Calculated properties

When Y3IrZn2Al3 in P-62m is calculated with PBEsol, the formation energy is -0.6 eV per atom.
We ran HSE06 on NaSr2InI4Br2 in P1 and found that its theoretical band gap Eg is 4.0 eV.
When Cs2Li2SSe in P4mm is calculated with HSE06, the average volume per atom is 28 A^3/atom.
When MgCd2ZnSe4 in P3m1 is calculated with PET-MAD-S 1.6 (machine-learned potential) (remark: without LO-TO splitting), the ω_max(Γ) is 306 cm⁻¹.
When 4Ha-TaSe2 (biaxially strained by -3% in the (0001) plane) is calculated with r²SCAN, the density of states within about 0.4 eV of the Fermi energy is 0.611 states/eV per atom.
We ran GW (G₀W₀@HSE06) on VAsO5 in P4/nmm and found that its theoretical Eg^dir is 4.624 eV.
When Cd5S3Se2 in R3m is calculated with PBEsol, the softest optical mode frequency at q = 0 (negative if unstable) is 26.31 cm⁻¹, the average lattice thermal conductivity at 300 K is 6.145 W m⁻¹ K⁻¹, the lattice contribution to the thermal conductivity normal to the c axis at 300 K is 6.595 W m⁻¹ K⁻¹ and the average κL at 300 K (isotopically pure) is 6.312 W m⁻¹ K⁻¹.
When ScZr4TaSi4 in P4/m is calculated with r²SCAN, the density is 6.413 g/cm^3, the nearest-neighbor distance averaged over all atoms is 2.622 Å, the unit-cell parameter a is 6.957 Å, the cell length c is 3.761 Å and the average distance from the Ta site to its 4 nearest neighbors is 2.742 Å.
When rock-salt PbTe ([111] axis strained uniaxially by +1.2%) is calculated with PBEsol (remark: doubtful), the relative permittivity εr (electronic contribution, averaged over directions) is 30.16 and the directionally averaged long-wavelength refractive index is 5.492. When unstrained PbTe (Fm-3m) is measured, the electronic permittivity is 32.8 and the refractive index is 5.5 (at 10600 nm, 298 K).
When Y2ZrP3 in I4/mmm is calculated with r²SCAN, the formation energy is -1.7 eV per atom.
When delta-AuSn is calculated with LDA, the average volume per atom is 22 A^3/atom. When it is measured, the volume is 22.35 Å³/atom (diffraction).
We ran HSE06 on SiSn in Pmm2 and found that its theoretical Eg^dir is 0.959 eV.
We ran PET-OMat-S (machine-learned potential) on WCuSe2 in P63mc and found that its bulk modulus B is 97 GPa.
When Ag2HgGeTe4 in I-42m is calculated with HSE06 (remark: doubtful: it includes the strain energy of another functional's geometry), the formation energy is -0.2 eV per atom.
When ZnGeTe2 in P3m1 is calculated with LDA, the hole eff. mass (directional harmonic avg.) is 0.465 m_0.
We ran r²SCAN on Ni3Cu2Pt in C2/m and found that its density of states within about 0.4 eV of the Fermi energy is 0.931 states/eV per atom, its spin polarization near EF is -62.40 %, its maximum zone-centre phonon frequency ω_max of the modelled cell is 269.4 cm⁻¹, its maximum atom-resolved spin moment is 0.715 μ_B and its ΔH_mix relative to NiPt (R-3m) and NiCu (R-3m) is -7.912 meV/atom.